Simulation summary

1. LiCrS2 (R-3m): PBE maximum on-site magnetic moment 2.63 μ_B, volume magnetization μ_0M 0.00 T, min(E_non-FM) − E_FM -24.1 meV per magnetic atom; vs measured: LiCrS2 (P-3m1): ordered moment = 2.26 μB (powder, for Cr, neutron diffraction)
2. Ni2SiO4 spinel: HSE06 maximum on-site magnetic moment 1.72 μ_B, volume magnetization μ_0M 0.00 T, min(E_non-FM) − E_FM -2 meV per magnetic atom; vs measured: Ni2SiO4 (Pnma): ordered moment = 2.03 μB (for Ni, 2 K, neutron powder diffraction)
3. RbCrCl3 (rubidium chromium chloride) (Pm-3m): r2SCAN+rVV10 maximum on-site magnetic moment 3.52 μ_B, volume magnetization μ_0M 0.39 T, absolute DOS spin polarization at E_F 100 %, min(E_non-FM) − E_FM 60.8 meV per magnetic atom
4. KMn2O5 (potassium manganese oxide) (P-1): PBE maximum on-site magnetic moment 2.67 μ_B, volume magnetization μ_0M 0.11 T, absolute DOS spin polarization at E_F 77 %, min(E_non-FM) − E_FM -49 meV per magnetic atom
5. Na2CuSiO4 (P4_2/m): r2SCAN maximum on-site magnetic moment 0.66 μ_B, volume magnetization μ_0M 0.12 T, min(E_non-FM) − E_FM 2 meV per magnetic atom
6. AgMoF8 (silver molybdenum fluoride) (P2_1): r2SCAN+U maximum on-site magnetic moment 0.41 μ_B, volume magnetization μ_0M 0.00 T, min(E_non-FM) − E_FM -55 meV per magnetic atom
7. Mn3MoO6 (R3): r2SCAN maximum on-site magnetic moment 3.99 μ_B, volume magnetization μ_0M 0.00 T, min(E_non-FM) − E_FM -64.4 meV per magnetic atom
8. Ba5Mo2Tc2O15 (barium molybdenum technetium oxide) (P6_3mc): r2SCAN+U (remark: the magnetic order is undecided) maximum on-site magnetic moment 1.51 μ_B, volume magnetization μ_0M 0.00 T
9. Mo3S4 (molybdenum sulfide) (P6_3/m): r2SCAN maximum on-site magnetic moment 0.25 μ_B, volume magnetization μ_0M 0.10 T, absolute DOS spin polarization at E_F 61 %, min(E_non-FM) − E_FM 3 meV per magnetic atom
10. RbCo2F6 (rubidium cobalt fluoride) (P2_1/m): r2SCAN+U maximum on-site magnetic moment 3.06 μ_B, volume magnetization μ_0M 0.09 T, min(E_non-FM) − E_FM -91.5 meV per magnetic atom
11. Ca2YSi4 (calcium yttrium silicide) (P-4m2): r2SCAN maximum on-site magnetic moment 0.06 μ_B, volume magnetization μ_0M 0.05 T, absolute DOS spin polarization at E_F 9 %, min(E_non-FM) − E_FM 8.2 meV per magnetic atom
12. Fe2Ge (iron germanide) (P6/mmm): r2SCAN maximum on-site magnetic moment 3.37 μ_B, volume magnetization μ_0M 0.00 T, absolute DOS spin polarization at E_F 0.0 %, min(E_non-FM) − E_FM -21.7 meV per magnetic atom
13. EuPdO2 (europium palladium oxide) (P4/mmm): r2SCAN maximum on-site magnetic moment 6.50 μ_B, volume magnetization μ_0M 1.39 T, absolute DOS spin polarization at E_F 85 %, min(E_non-FM) − E_FM 8 meV per magnetic atom
14. Gd-Bi compound Gd5Bi3 (P6_3/mcm): r2SCAN+rVV10 maximum on-site magnetic moment 7.60 μ_B, absolute DOS spin polarization at E_F 21 %
15. Mn2TiTcO6 (manganese titanium technetium oxide) (R3): r2SCAN maximum on-site magnetic moment 3.98 μ_B, volume magnetization μ_0M 0.75 T, min(E_non-FM) − E_FM -187 meV per magnetic atom
16. CsCrF3 (cesium chromium fluoride) (C2/c): r2SCAN+U maximum on-site magnetic moment 3.04 μ_B, volume magnetization μ_0M 0.00 T, min(E_non-FM) − E_FM -31 meV per magnetic atom